Simulation summary

LaGdPtTe3 [Cmcm] was studied in r2SCAN, where its magnetic moment equals 0.0 μ_B/atom. monoclinic KCoCl₃ [C2/c] was studied in r²SCAN+rVV10, where its crystallographic density D_x equals 2.51 g cm⁻³ and its energy of cohesion equals 3.38 eV atom⁻¹. Sc2P [R-3m] was studied in r2SCAN, where its formation energy per atom equals -1.1 eV atom⁻¹. cubic NaBiS₂ [Fd3̄m] was studied in PBE, where its crystallographic density D_x equals 5.04 g cm⁻³ and its energy of cohesion equals 3.19 eV atom⁻¹. Within r2SCAN, orthorhombic CrThS₃ [Pnma] is found to have a cell volume per atom of 21 Å³/atom. chlorargyrite (AgCl) was studied in DD-RSH-CAM with spin-orbit coupling, where its calculated difference between the lowest direct and fundamental band gaps (E_dir − E_g) in DD-RSH-CAM equals 2.02 eV. orthorhombic Li₃CoO₄ [Cmmm] was studied in r²SCAN+U, where its calculated electronic band gap equals 0.9 eV. Within HSE06, orthorhombic SrSm₂BeO₅ [Pna2₁] is found to have a formation energy per atom of -3.2 eV atom⁻¹. Within r²SCAN+rVV10, rhombohedral Tl₂Zr(BO₃)₂ [R3̄] (no spin) is found to have a formation energy per atom of -2.4 eV atom⁻¹. Within PBE, tetragonal BaYCo₂O₅ [P4/mmm] is found to have a formation energy per atom of -2.0 eV atom⁻¹. Experimentally, BaYCo2O5 (P4/mmm) has a formation enthalpy of -2044 kJ/mol (with 5.018 oxygen atoms per formula unit, at 298 K, by solution calorimetry). tetragonal Rb₂PtCl₄ [P4/mmm] (compare: mixture) was studied in RPBE, where its RPBE equilibrium volume equals 38.31 Å³/atom and its ΔE_f (RPBE) equals -1.355 eV atom⁻¹. Within PBE, tetragonal MgFe₂Ge₂ [I4/mmm] is found to have a crystallographic density D_x of 6.01 g cm⁻³, an energy above the convex hull of competing phases of 128 meV atom⁻¹, an energy of cohesion of 3.81 eV atom⁻¹ and a density of states at the Fermi level of 0.58 per eV per atom. tetragonal LiRh₂Si₂ [P4/mbm] was studied in r2SCAN, where its shear modulus G equals 76 GPa and its modulus of elasticity in tension equals 201 GPa. Within r2SCAN, monoclinic KMnCr₂S₅ [C2/m] is found to have a magnetic moment of 0.0 μ_B/atom. Within PBE, tetragonal Eu₄CdS₅ [I4/m] is found to have a formation energy per atom of -1.8 eV atom⁻¹. orthorhombic Rb₄N₅(N₃)Br₂ [Amm2] was studied in HSE06, where its calculated electronic band gap equals 5.0 eV.